With DFT-PBE, we obtain for B20 NiSi in P213 a volume of 11.5 Å³/atom. In the lab, NiSi (Pnma) shows a volume of 12.09 Å³/atom (diffraction). Calculations on WMoSe₄ in P3̄m1, #164 (+3% biaxial strain parallel to (0001)) with rev-vdW-DF2 yield a volume of 21.5 Å³/atom. Calculations on CuFeV₄O₁₂ in P1̄, #2 (under uniaxial strain of -0.5% in the [100] direction) with DFT (LDA) yield a volume of 11.9 Å³/atom. Calculations on Ni₈GeSi₇ in Pm, #6 (-1.5% biaxial strain parallel to (100)) with DFT-PBEsol yield a volume of 11.8 Å³/atom. Calculations on Ga₃PAs₂ in P3m1, #156 with GFN1-xTB (tight binding) yield a volume of 23.5 Å³/atom. Calculations on zinc-blende aluminium arsenide (+1% biaxial strain parallel to (001)) with DFT-PBE yield a volume of 23.8 Å³/atom. Experiment gives unstrained AlAs (F-43m) a volume of 22.67 Å³/atom (diffraction). With PET-OMat-S (machine-learned potential), we obtain for wurtzstannite CZGeS a volume of 19.0 Å³/atom. Calculations on SiSCl₂ in C2/m, #12 with rVV10 yield a volume of 22.9 Å³/atom. With PET-OMat-S (machine-learned potential), we obtain for Al4C2Ge in R3m (at 3 GPa) a volume of 14.0 Å³/atom. With SevenNet-0 (machine-learned potential), we obtain for Co₃Fe in C2/m, #12 (-2.4% biaxial strain parallel to (001)) a volume of 10.9 Å³/atom. Calculations on MnZnO₂ in I4₁/amd, #141 with DFT-PBE yield a volume of 10.8 Å³/atom. With PBE+D3(BJ), we obtain for Al2TeSe in R3m a volume of 27.4 Å³/atom. With DFT-PBEsol, we obtain for IrMn in C2/m, #12 (-0.75% biaxial strain parallel to (001)) a volume of 12.9 Å³/atom. Experimentally, unstrained IrMn (P4/mmm) has a volume of 13.53 Å³/atom (diffraction). With GFN1-xTB (tight binding), we obtain for In₅Al₃P₈ in R3m, #160 (R3m site ordering, fraction of unlike pairs = 12%) a volume of 24.7 Å³/atom. Calculations on InGa₂N₃ in Cmc2₁, #36 with SevenNet-l3i5 (machine-learned potential) yield a volume of 13.0 Å³/atom. With PET-OMAD-S (machine-learned potential), we obtain for Pt2Mo-type VNi₂ (under uniaxial strain of +2% in the [100] direction) a volume of 11.1 Å³/atom. As measured, unstrained VNi2 (Immm) has a volume of 11.57 Å³/atom (diffraction). Calculations on CuPt-ordered InGaSb₂ (under uniaxial strain of +2% in the [0001] direction) with PET-OMAD-S (machine-learned potential) yield a volume of 31.9 Å³/atom. Calculations on CsBaMnO₃ in Cmce, #64 with PBE+U yield a volume of 20.0 Å³/atom. Calculations on BePr₃PSe₄ in P4̄3m, #215 with PET-OMat-S (machine-learned potential) yield a volume of 28.1 Å³/atom. With DFT-PBEsol, we obtain for ZrGe2S2O4 in P1 a volume of 17.3 Å³/atom. With DFT-PBEsol, we obtain for Mg₂CdZnS₄ in Cm, #8 a volume of 22.2 Å³/atom. Calculations on MgCr₄O₈ in F4̄3m, #216 (-0.5% biaxial strain parallel to (001)) with DFT-PBE yield a volume of 11.1 Å³/atom. With bond-order (force field), we obtain for CdZn₇Te₈ in R3m, #160 (+1% biaxial strain parallel to (0001)) a volume of 28.4 Å³/atom. Calculations on Er₂Ni₂Sn in P4/mbm, #127 with DFT-PBE yield a volume of 19.3 Å³/atom.